{"formula": "Li5Cl4Br", "sg": "I4/mmm, no. 139", "case": "at p = 8 GPa", "xc": "r²SCAN+rVV10", "remark": "without LO-TO splitting", "highest-frequency Γ mode without LO–TO splitting [cm-1]": 438, "lab value": "LiBr0.2Cl0.8 (alloy, Fm-3m): highest zone-centre phonon = 189 cm⁻¹ (film, 295 K, far-infrared transmission minimum)"}
{"formula": "TaCSi", "sg": "P3_212, no. 153", "xc": "DFT-PBEsol", "DOS within ~0.2 eV of E_F [states/eV per atom]": 0.321}
{"formula": "Cd4SeSTe2", "sg": "Pm", "xc": "Stillinger-Weber (force field)", "volume [Å³/atom]": 30}
{"formula": "CdZnGe2O6", "sg": "R3, no. 146", "xc": "revPBE", "electron effective mass [m0]": 0.18}